First-principles data

compound  symmetry  case  functional  result  experiment
Co3Pd  Imm2, #44  -1.2% biaxial strain parallel to (010)  MEAM (force field)  volume 12 Å^3/atom  -
Co2Nb2O7  C2/c, #15  -  PBE+U  ΔEf -2.4 eV atom⁻¹  -
Bi4Sb2Se9  -  sheet  HSE06  calculated minimum direct energy gap 1.239 eV  -
Cs2SnClI5  I4mm, #107  at p = 1 GPa  PW91  volume 40 Å^3/atom  -
PbZnTiO4  I4mm  -  rev-vdW-DF2  calculated minimum direct energy gap 0.416 eV  -
HfTi3O8  C2/m, #12  -  r2SCAN  calculated band-gap energy 2.3 eV  -
alpha-lithium oxide  -  -  r2SCAN  volume 8 Å^3/atom  volume = 8.26 Å³/atom (diffraction)
B2 ScCu  Pm-3m  -  PBE  volume 17 Å^3/atom  volume = 17.26 Å³/atom (diffraction)